Simulation summary

SrAu<sub>6</sub>In<sub>4</sub> (P-6, no. 174) by r2SCAN meta-GGA => ρ × λ (worst axis) 17.9 ×10⁻¹⁶ Ω m²
W2RhB2 (P4/mbm) by r2SCAN meta-GGA => perceptual lightness L* 77, colour parameter a* -2, color parameter b* 0.00, chroma C* 2
KLi<sub>3</sub>Th<sub>2</sub>Se<sub>6</sub> (C2/m, no. 12) by r²SCAN+rVV10 => energy offset between the first and second valence bands 0.00 eV
PbCu<sub>2</sub>F<sub>6</sub> (C2/m, no. 12) by r2SCAN meta-GGA => total magnetic moment per atom 0.00 μB per atom
SrNi<sub>10</sub>P<sub>6</sub> (Pnma, no. 62) by r2SCAN meta-GGA => Ni–P nearest-neighbor distance 2.16 Å, Sr–P nearest-neighbor distance 3.15 Å
HfF<sub>4</sub>·3H<sub>2</sub>O (P2<sub>1</sub>/c, no. 14) by r²SCAN+rVV10 => 5d orbital population per Hf atom (occupied states) 1.4, barycentre of the filled part of the Hf 5d band referenced to the valence band edge E<sub>v</sub> -3.51 eV, 2p orbital population per O atom (occupied states) 5.0, barycentre of the filled part of the O 2p band referenced to the valence band edge E<sub>v</sub> -2.69 eV, 1s orbital population per H atom (occupied states) 0.3, barycentre of the filled part of the H 1s band referenced to the valence band edge E<sub>v</sub> -5.73 eV
Ba<sub>3</sub>Ru<sub>4</sub>Ga<sub>4</sub> (I-43m, no. 217) by r2SCAN meta-GGA => density of states at the Fermi energy 0.30 per eV per atom
Sc<sub>3</sub>Co<sub>2</sub>Al (P4/mmm, no. 123) by r2SCAN meta-GGA => normalized volume derivative of the magnetic moment, (V/M)(dM/dV) 1.33, K 91.9 GPa
RhZn2Al (I-4m2) by r2SCAN meta-GGA => average interband dielectric loss factor ε″ over the 800–2500 nm band 18
BaSr3Bi2O (I4mm) by r²SCAN+rVV10 => Sr–O nearest-neighbor distance 2.53 Å, Ba–Bi nearest-neighbor distance 3.42 Å, Sr–Bi nearest-neighbor distance 3.47 Å
C<sub>28</sub>H<sub>18</sub>Br<sub>4</sub>CuF<sub>2</sub>N<sub>2</sub>O<sub>2</sub> (C2, no. 5) by HSE06 hybrid DFT => calculated electronic band gap 2.96 eV
(NH<sub>4</sub>)<sub>2</sub>HPO<sub>3</sub>·H<sub>2</sub>O (P2<sub>1</sub>/c, no. 14) by r²SCAN+rVV10 => conduction-band effective mass along a 0.74 mₑ, out-of-plane (⊥ ab) electron effective mass m* 1.0 mₑ, electron effective mass along b 1.9 mₑ
RhAuAl2 (Cm) by r2SCAN meta-GGA => Im ε<sub>inter</sub> at ħω = 3 eV 16, Im ε<sub>inter</sub> at ħω = 5 eV 11
CaNiIn (Pnma, no. 62) by r2SCAN meta-GGA => V/N 20.9 A^3/atom
RhSi<sub>2</sub> (Cmce, no. 64) by r2SCAN meta-GGA => Im ε<sub>inter</sub> at ħω = 3 eV 10, Im ε<sub>inter</sub> at ħω = 5 eV 11
C<sub>12</sub>H<sub>8</sub>O<sub>4</sub> (P-1, no. 2) by r²SCAN+rVV10 => mean net atomic charge of C from Bader analysis 0.26 e, mean net atomic charge of H from Bader analysis 0.23 e, mean net atomic charge of O from Bader analysis -1.24 e
Mn5Ga2Si (I4/mmm) by r2SCAN meta-GGA => R at λ = 450 nm 52 %, R at λ = 550 nm 52 %, R at λ = 633 nm 52 %, R at λ = 650 nm 52 %
CoRh3Ga4 (P4/mmm) by r2SCAN meta-GGA => Co–Ga nearest-neighbor distance 2.50 Å, Rh–Ga nearest-neighbor distance 2.58 Å
C16H26Cl4N2O8Pt (P-1) by r²SCAN+rVV10 => m<sub>e</sub>* at 25° from a 2.7 mₑ, electron effective mass at 4° from [11−1] 5.0 mₑ
Fe<sub>6</sub>ZnP<sub>4</sub> (Amm2, no. 38) by r2SCAN meta-GGA => normalized volume derivative of the magnetic moment, (V/M)(dM/dV) 2.69, K 119 GPa
C22H10O4 (P-1) by r²SCAN+rVV10 => energy offset between the first and second valence bands 0.03 eV
Mg2Rh3In3 (Immm) by r2SCAN meta-GGA => mean net atomic charge of Mg from Bader analysis 1.51 e, mean net atomic charge of Rh from Bader analysis -1.30 e, mean net atomic charge of In from Bader analysis 0.29 e
GdMgAu (P-62m, no. 189) by r2SCAN meta-GGA => V/N 23.1 A^3/atom [expt.: volume 22.72 Å³/atom (diffraction)]
La<sub>3</sub>IrC<sub>4</sub> (C2/m, no. 12) by r2SCAN meta-GGA => 2p orbital population per C atom (occupied states) 3.1, occupied C 2p band centre relative to E<sub>F</sub> -4.94 eV